DFT results

formula; symmetry; experimental value; theory; result
Li2CoSiO4 (lithium cobalt silicate); I-42m; -; harmonic phonons (r2SCAN+U, with PBE+U's Born charges); "lowest optical phonon at Γ (negative if imaginary) by r2SCAN+U 209 cm⁻¹; highest phonon at Γ without the LO shift by r2SCAN+U 881 cm⁻¹; lowest phonon among the waves that double the cell (negative if imaginary) by r2SCAN+U 111 cm⁻¹; most imaginary phonon (negative, or 0 if there is none) by r2SCAN+U 0 cm⁻¹; top of the phonon spectrum by r2SCAN+U 981 cm⁻¹; mean phonon frequency by r2SCAN+U 459 cm⁻¹"
spinel cobalt orthotitanate; Fd-3m; Co2TiO4 (alloy, Fd-3m): highest zone-centre phonon = 701.8 cm⁻¹ (Raman); harmonic phonons (r2SCAN+U+rVV10, with PBEsol+U's Born charges); "lowest optical phonon at Γ (negative if imaginary) by r2SCAN+U 136 cm⁻¹; highest phonon at Γ without the LO shift by r2SCAN+U 758 cm⁻¹; lowest phonon among the waves that double the cell (negative if imaginary) by r2SCAN+U 104 cm⁻¹; most imaginary phonon (negative, or 0 if there is none) by r2SCAN+U 0 cm⁻¹; top of the phonon spectrum by r2SCAN+U 790 cm⁻¹; mean phonon frequency by r2SCAN+U 355 cm⁻¹"
calcite-type chromium borate; -; -; harmonic phonons (r2SCAN+U, with PBE+U's Born charges); "lowest optical phonon at Γ (negative if imaginary) by r2SCAN+U 274 cm⁻¹; highest phonon at Γ without the LO shift by r2SCAN+U 1263 cm⁻¹; lowest phonon among the waves that double the cell (negative if imaginary) by r2SCAN+U 179 cm⁻¹; most imaginary phonon (negative, or 0 if there is none) by r2SCAN+U 0 cm⁻¹; top of the phonon spectrum by r2SCAN+U 1363 cm⁻¹; mean phonon frequency by r2SCAN+U 578 cm⁻¹"
2H-strontium nickelate; -; -; r2SCAN+U, harmonic; "lowest optical phonon at Γ (negative if imaginary) by r2SCAN+U -46 cm⁻¹; highest phonon at Γ without the LO shift by r2SCAN+U 679 cm⁻¹; lowest phonon among the waves that double the cell (negative if imaginary) by r2SCAN+U -68 cm⁻¹; most imaginary phonon (negative, or 0 if there is none) by r2SCAN+U -68 cm⁻¹; top of the phonon spectrum by r2SCAN+U 690 cm⁻¹"